Benchmark for C2H5N3O3 (Cc)

### Volume
| source | value | notes |
|---|---|---|
| lab | 8.42 Å³/atom | 77 K, diffraction |
| r2SCAN+rVV10 | 7.923 Å³/atom | calculated |
| r2SCAN+D3(BJ) | 8.075 Å³/atom | calculated |
| PET-OMAD-S+D3(BJ) (machine-learned potential) | 8.121 Å³/atom | calculated |
| SevenNet-l3i5+D3(BJ) (machine-learned potential) | 8.617 Å³/atom | calculated |
| rVV10 | 8.262 Å³/atom | calculated |
| HSE06+D3 | 8.312 Å³/atom | calculated |